RPBE gives a neutral Sb-site vacancy (site 2 of 2) in In5P3Sb2 [Cm, #8] (30-atom cell, from the pure elements) (remark: doubtful: it includes the strain energy of another functional's geometry) a formation energy E_f of 1.3 eV. DFT-r2SCAN gives B substituting for Si (site 1 of 3) in Sn3Si3N8 [Pm] (1 in 6) a calculated largest eigenvalue gap in the neighborhood of the Fermi level of 1.688 eV and a calculated HOMO-LUMO gap of 0.000 eV. PBE+D3(BJ) gives a sheet of BiSb3SeTe5 [Cm] (2 layers) a nearest-neighbor distance averaged over all atoms of 3.004 Å, a thickness d from the bottommost to the topmost atom of 17.40 Å and an average interlayer spacing of 10.00 Å. DFT-PBE gives CGeTi2 MAX phase [P6_3/mmc, #194] an a of 3.089 Å and a unit-cell parameter c of 13.01 Å. In the lab, CGeTi2 (P63/mmc) shows a = 3.079 Å (powder). DFT-PBEsol gives N2TiZr [R-3m, #166] a DOS within ~0.2 eV of EF of 0.386 states/eV per atom. DFT-PBEsol predicts that a neutral Mg-site vacancy (site 2 of 2) in GeMg2O6Ti [R3, #146] (40-atom cell, from the pure elements) has a formation energy E_f of 9.0 eV. DFT (LDA) predicts that O4Sn3Zn [Pmm2, #25] has a volume of 17 Å3/atom. DFT-PBE gives the (001) GeO2 surface [Pa-3, #205] (9.5 Å film) a specific surface energy of 0.8 J m-2.